* orthorhombic Co₃NiSi₈ (Pmmm), under uniaxial strain of +3% in the [100] direction: DFT (PBE) atomic volume 13.1 Å^3/atom
* wurtzite ZnSe (P63mc): DFT (PBEsol) frequency of the lowest Γ-point optical mode (negative values denote imaginary frequencies) 53.10 cm⁻¹
* tetragonal LaPbAlTiO₆ (P4/nmm): DFT (PBEsol) (remark: doubtful) hole effective mass (harmonic mean over directions) 0.936 m_e
* rhombohedral LiAlSn₂O₆ (R3), -1.2% equibiaxial strain in (0001): SevenNet-l3i5 (machine-learned potential) atomic volume 10.8 Å^3/atom
* rhombohedral copper chromium disulfide (R3̄m): PET-OMat-S (machine-learned potential) elastic stiffness coefficient c44 7.61 GPa, max. Γ phonon freq. (computed cell) 438.7 cm⁻¹, Voigt-Reuss-Hill Poisson ratio ν_VRH 0.367
* hexagonal scandium mononitride (P6̄m2): DFT (PBEsol) atomic volume 11.4 Å^3/atom; vs experiment: ScN (Fm-3m): volume 11.39 Å³/atom (diffraction)
* InTiCN (P4/mmm): SevenNet-0 (machine-learned potential) (remark: doubtful: it relaxed to a cell whose proportions differ from the given one's by over 8%) frequency of the lowest Γ-point optical mode (negative values denote imaginary frequencies) -258.8 cm⁻¹
* monoclinic Ta₅NbRu₆ (C2/m), pressure: 2 GPa: DFT (PBEsol) atomic volume 15.4 Å^3/atom